Task: estimate the r2SCAN+SOC result for potassium yttrium tetrafluoride (KYF4) (R-3m, No. 166).
Answer: atomic volume 15.8 Å³ per atom
In the lab, KYF4 (P32) shows a volume of 15.83 Å³/atom (293 K, diffraction).

Task: estimate the PET-MAD-S 1.6 (machine-learned potential) result for Ta3B2Si (C2/m, No. 12).
Answer: atomic volume 13.6 Å³ per atom

Task: estimate the PBEsol result for ZrNb2 (P-6m2, No. 187).
Answer: atomic volume 19.0 Å³ per atom

Q: What does GFN1-xTB (tight binding) give for Si7Ge (P-43m, No. 215)?
A: The atomic volume is 22.3 Å³ per atom.

Task: estimate the SevenNet-l3i5 (machine-learned potential) result for diiron arsenide (Fe2As) (P4/nmm, No. 129).
Answer: atomic volume 12.8 Å³ per atom
In experiments on it, the volume is 13.10 Å³/atom (diffraction).

Task: estimate the PBE result for CaSn (Cmcm, No. 63).
Answer: atomic volume 30.8 Å³ per atom

Task: estimate the PET-OMat-S (machine-learned potential) result for Pt10TlInAsP (Pmm2, No. 25).
Answer: atomic volume 16.7 Å³ per atom

Task: estimate the LDA result for MoRu3 (P6_3/mmc, No. 194).
Answer: atomic volume 13.5 Å³ per atom

Task: estimate the PBE result for TaTi (Pm-3m, No. 221).
Answer: atomic volume 17.5 Å³ per atom

Q: What does PET-MAD-S 1.6 (machine-learned potential) give for TiMo2SnS8 (C2/m, No. 12)?
A: The atomic volume is 20.4 Å³ per atom.

Task: estimate the r2SCAN result for Cd2As3P (C2, No. 5).
Answer: atomic volume 24.6 Å³ per atom

Task: estimate the r2SCAN result for RuPtNi2Si4 (Pm, No. 6).
Answer: atomic volume 13.2 Å³ per atom

Task: estimate the PBE result for CoPtNi (P3m1, No. 156).
Answer: atomic volume 12.9 Å³ per atom

Task: estimate the LDA result for marcasite iron ditelluride.
Answer: atomic volume 20.5 Å³ per atom
Experiment gives FeTe2 (Pnnm) a volume of 21.44 Å³/atom (diffraction).

Q: What does PBE give for CaMgCuS3 (P-62m)?
A: The atomic volume is 21.1 Å³ per atom.

Q: What does PET-OMat-S (machine-learned potential) give for CdSiCTe (P3m1, No. 156)?
A: The atomic volume is 22.8 Å³ per atom.

Task: estimate the SevenNet-l3i5 (machine-learned potential) result for HfTiO4 (P2/c).
Answer: atomic volume 13.0 Å³ per atom

Q: What does PBE+D3(BJ) give for Bi2O2ClBr (P2_1/m, No. 11)?
A: The atomic volume is 19.8 Å³ per atom.

Task: estimate the r2SCAN result for SrCa5Nb2O8 (I4/mmm, No. 139).
Answer: atomic volume 13.1 Å³ per atom

Q: What does LDA give for GeBi2S2Te2 (R-3m, No. 166)?
A: The atomic volume is 25.8 Å³ per atom.

Task: estimate the PET-OMAD-S (machine-learned potential) result for Mo6C5 (C2/m).
Answer: atomic volume 10.7 Å³ per atom

Task: estimate the PBEsol result for Fe4Co2NiPd (Pmma, No. 51).
Answer: atomic volume 11.4 Å³ per atom

Q: What does MEAM (force field) give for FeCo3 (Pm-3m, No. 221)?
A: The atomic volume is 11.3 Å³ per atom.

Task: estimate the PBEsol result for BaFeNiAl9 (P-6m2, No. 187).
Answer: atomic volume 17.7 Å³ per atom

Q: What does PBEsol give for Ti4Pt4SnPb3 (P-43m, No. 215)?
A: The atomic volume is 20.2 Å³ per atom.

Q: What does SevenNet-l3i5 (machine-learned potential) give for HfSiO4 (I41/amd)?
A: The atomic volume is 11.0 Å³ per atom.
In the lab, HfSiO4 (I41/amd) shows a volume of 10.73 Å³/atom (diffraction).

Task: estimate the revPBE result for Al3GaSb3As (R3m, No. 160).
Answer: atomic volume 28.9 Å³ per atom

Task: estimate the PET-OMat-S+D3(BJ) (machine-learned potential) result for Bi2Sb4Te9 (C2/m, No. 12).
Answer: atomic volume 32.7 Å³ per atom

Task: estimate the WC result for LiSc (P4/mmm, No. 123).
Answer: atomic volume 21.5 Å³ per atom

Q: What does PBE give for Al6As4BiSb (C222)?
A: The atomic volume is 26.4 Å³ per atom.

Q: What does PBEsol give for Y3FeCu (P6_3/m, No. 176)?
A: The atomic volume is 22.0 Å³ per atom.

Task: estimate the r2SCAN result for SnGeCSi5 (Cm, No. 8).
Answer: atomic volume 19.1 Å³ per atom